At the SevenNet-0 (machine-learned potential) level, In5AlAs6 in R3 shows a VRH shear modulus G of 19.60 GPa, a Young's modulus (Voigt–Reuss–Hill average) of 51.49 GPa, an elastic constant C11 of 72.59 GPa, an elastic constant C12 of 34.66 GPa, an elastic constant C13 of 30.51 GPa and an elastic constant C33 of 77.84 GPa. At the mBJ level, Ba2LaRuO6 in P-1 (remark: not the ground state) shows a net magnetization of 0.30 μ_B/atom. According to PBEsol, CsBeAs in No. 12 (remark: doubtful) has an orientationally averaged effective hole mass (harmonic average) of 0.362 m0. At the HSE06 level, TiCuAl4 in P4/mmm (remark: doubtful: it includes the strain energy of another functional's geometry) shows an enthalpy of formation of 0.02 eV per atom. At the MACE-MPA-0 (machine-learned potential) level, monoclinic Cu₂SiS₃ (shear strain of +5.4% between the [010] and [100] directions) (remark: without LO-TO splitting) shows a highest-frequency Γ mode without LO–TO splitting of 518 cm^-1. According to SOGGA, TaPdS₂ in No. 166 has a V/N of 16.9 Å³ per atom. According to rVV10, elemental phosphorus (P) in No. 166 (external pressure of 2 GPa) (remark: without LO-TO splitting) has a highest-frequency Γ mode without LO–TO splitting of 578 cm^-1. In the lab, P (orthorhombic A17 black phosphorus, Cmce) at ambient pressure shows a highest zone-centre phonon of 467 cm⁻¹ (Raman). According to r²SCAN+rVV10, Rh₅Pt in No. 123 has a density of electronic states g(E) within roughly 0.4 eV on either side of the Fermi level of 1.367 states/eV per atom. At the PET-MAD-S 1.6 (machine-learned potential) level, VNbN₂ in No. 25 (remark: without LO-TO splitting) shows a highest-frequency Γ mode without LO–TO splitting of 643 cm^-1. According to HISS, KNaPH in No. 156 has a Debye temperature from elastic constants of 272.7 K. According to LDA, Co₅IrNi₃ in No. 157 has a net magnetization of 1.03 μ_B/atom. At the HSE06+BSE level, SrCaSF₂ in No. 123 (2/2 superlattice) shows a 589 nm refractive index with excitonic contributions included of 2.122. According to r2SCAN, beryllia (BeO) in No. 136 (biaxial ε∥ = +3%, (110) plane) has a lowest zone-center optical phonon frequency (negative if imaginary) of 198.4 cm^-1, an ε∞ (isotropic average) of 2.895 and a n_avg (long-wavelength limit, mean over directions) of 1.701. Experimentally, unstrained BeO (phase not stated) has a refractive index of 1.73 (single crystal, median index). Experimentally, unstrained BeO (wurtzite, P63mc) has an electronic permittivity of 2.95. According to r2SCAN, In3Ga2AsSb4 in R3m (-1.5% uniaxial strain along [0001]) has an energy relative to the unstrained structure of 1.937 meV per atom and a tension-positive uniaxial stress of -1.318 GPa. At the SevenNet-l3i5 (machine-learned potential) level, TaNbC in No. 69 shows a V/N of 13.2 Å³ per atom. At the PBEsol level, La₂RhGe in No. 38 shows an incompressibility of 73 GPa.